Hf8O32TaZr7 (space group No. 1) / DFT (r2SCAN) / average volume per atom: 11.2 Å3/atom
BLaO6W (space group No. 4), (101)-oriented surface / DFT (r2SCAN) / surface formation energy: 0.83 J m⁻²
BaCa18O27Sr8 (space group No. 166) / DFT (r2SCAN) / modulus of elasticity in shear: 70 GPa / Young's modulus: 172 GPa
Sr2Ca2Bi2O (space group I4/mmm) / DFT (r2SCAN) / ΔHf: -1.78 eV/atom
Bi3S6Sc (space group No. 148) / HSE06 with spin-orbit coupling / difference between the direct and fundamental band gaps (HSE06+SOC): 0.02 eV / HSE06 band gap reduction due to spin-orbit coupling: 0.56 eV
As7Bi24RuS48 (space group No. 1) / r2SCAN+rVV10 / ΔHf: -0.34 eV/atom
Ag2CdSSnTe3 (space group No. 8) / HSE06 with spin-orbit coupling / HSE06 spin splitting at the conduction band minimum: 35 meV / coefficient of the k-linear term in the conduction-band-edge spin splitting calculated with HSE06: 1.25 eV Å / Rashba contribution to the spin texture at the conduction band edge (HSE06): 97 % / single-axis share of the spin texture at the conduction band minimum in HSE06: 66 % / overall uniaxial spin fraction at the conduction band minimum in HSE06: 64 % / valley splitting energy at the top of the valence band with the HSE06 hybrid functional: 0.000 meV
Hf3Si4Zr2 (space group No. 92), (101)-oriented surface / DFT (r2SCAN) / work function Φ: 4.43 eV
Ba7Ca2Mn3O20V2 (space group No. 166) / r2SCAN+U / frequency of the softest optical mode at the Brillouin-zone center: -23 cm-1 / highest Γ-point phonon frequency without LO–TO splitting: 920 cm-1
B4W (space group No. 194) / DFT (PBEsol) / bulk modulus B: 308 GPa; vs measured: B4W (hexagonal hP10, P63/mmc): bulk modulus 262.5 GPa (single crystal, 295 K, single-crystal X-ray diffraction under pressure to 54 GPa)
CdNbOF5·4H2O (space group No. 4) / r2SCAN+U+rVV10 / total magnetic moment per atom: 0.00 Bohr magnetons per atom
inverse trirutile Cr2WO6 (space group P42/mnm) / r2SCAN, with HSE06's ε∞ / ε(0): 18.8